Calculated properties

Q: What does PBE give for Pd5IrGeSi2 (Amm2, #38) (-1.5% biaxial strain parallel to (010))?
A: The volume is 14.8 Å³/atom.

Task: estimate the HSE06 result for TaNb2PO10 (Pm, #6).
Answer: calculated band gap 2.89 eV

Task: estimate the PBEsol+D3(BJ) result for a sheet of copper iodide CuI (uniaxial strain of -1.5% in the sheet plane, transverse to the shortest primitive vector).
Answer: calculated smallest direct gap 2.048 eV

Q: What does PBEsol+D3(BJ) give for In2Ga2S2TeSe (P31m, #157) (remark: doubtful: it includes the strain energy of another functional's geometry)?
A: The energy of formation is -0.43 eV/atom.

Task: estimate the PET-MAD-S 1.6 (machine-learned potential) result for the gallium aluminum nitride Ga5AlN6 (Cm, #8).
Answer: volume 11.2 Å³/atom

Q: What does PET-OMat-S (machine-learned potential) give for WO3 (Pm-3m) (+1% biaxial strain in the (001) plane, other dimensions held)?
A: The energy relative to the unstrained cell is 5.407 meV/atom and the mean in-plane stress, positive in tension is 5.889 GPa.

Task: estimate the r2SCAN result for dhcp Al (under 3 GPa).
Answer: change in volume -3.020 %

Q: What does PET-OMat-S (machine-learned potential) give for RuCu3 intermetallic (P4/mmm, #123) (remark: without LO-TO splitting)?
A: The top optical phonon is 241 cm-1.

Q: What does PBE+U give for the tantalum vanadium oxide TaVO5 (Pnma, #62)?
A: The largest spin moment on one atom is 0.000 μB.

Q: What does PBE give for V2Ni3C6 (Cmmm)?
A: The energy of formation is 0.72 eV/atom.

Q: What does PBE give for VMoSTe3 (P3m1, #156)?
A: The net moment is 0.16 μB/atom.

Q: What does r2SCAN give for the lead zirconium titanium oxide Pb3Zr2TiO9 (Pm, #6) (-1.6% biaxial strain parallel to (010))?
A: The volume is 13.8 Å³/atom.

Task: estimate the PET-OMat-S (machine-learned potential) result for AgSbSe2 (P3m1, #156).
Answer: volume 31.3 Å³/atom

Task: estimate the PBE result for Na2Ba6TaBiO12 (R-3, #148) (remark: doubtful: it includes the strain energy of another functional's geometry).
Answer: energy of formation -2.46 eV/atom

Task: estimate the PBE+U result for Mg16EuAl12 intermetallic (I-43m, #217).
Answer: energy of formation -0.06 eV/atom

Task: estimate the rSCAN result for rock salt RbI (under 1.5 GPa).
Answer: mean electron mass 0.33 m_e
Experimentally, RbI (Fm-3m) at ambient pressure has an electron mass of 0.72 m_e (polaron mass, low temperature, cyclotron resonance).

Task: estimate the PBEsol result for Eu3Ga (Fm-3m).
Answer: density 8.011 g/cm³, mean distance to the nearest neighbour 3.283 Å, lattice constant a 7.582 Å and mean distance from the Eu site to its 8 nearest neighbours 3.283 Å

Q: What does PBE give for Zr4Al3 (P6/mmm) (-2.4% biaxial strain in the (0001) plane)?
A: The volume is 19.1 Å³/atom.

Q: What does PBE give for fluorite-type NbH2 (Fm-3m, #225)?
A: The volume is 7.8 Å³/atom.
In experiments on NbH2 (Fm-3m), the volume is 7.92 Å³/atom (diffraction).

Task: estimate the PBEsol result for NiCoPt2 intermetallic (Cmmm, #65).
Answer: lattice constant a 5.344 Å, lattice constant b 7.225 Å, lattice constant c 2.671 Å, density 16.35 g/cm³, mean distance to the nearest neighbour 2.614 Å and shortest distance from Ni to its first shell of neighbours 2.614 Å

Q: What does GW (G₀W₀@PBE) give for zinc-blende SiGe (F-43m) (+2.25% shear strain between [110] and [001])?
A: The calculated smallest direct gap is 2.397 eV.

Q: What does r2SCAN give for wurtzite CuCl (P63mc)?
A: The calculated smallest direct gap is 0.999 eV.
In experiments on CuCl (F-43m), the band gap is 3.4 eV (4 K).

Q: What does r2SCAN give for tetragonal BaTiO3 (P4mm, #99) (+1% uniaxial deformation along [100])?
A: The mean electron mass is 0.67 m_e.
In experiments on unstrained BaTiO3 (P4mm), the electron mass is 6.5 m_e.

Task: estimate the vdW-DF-cx result for Hf4ZrC2N3 (Imm2) (+1% biaxial strain in the (001) plane, other dimensions held).
Answer: density of states within about 0.2 eV of the Fermi level 0.274 states/eV per atom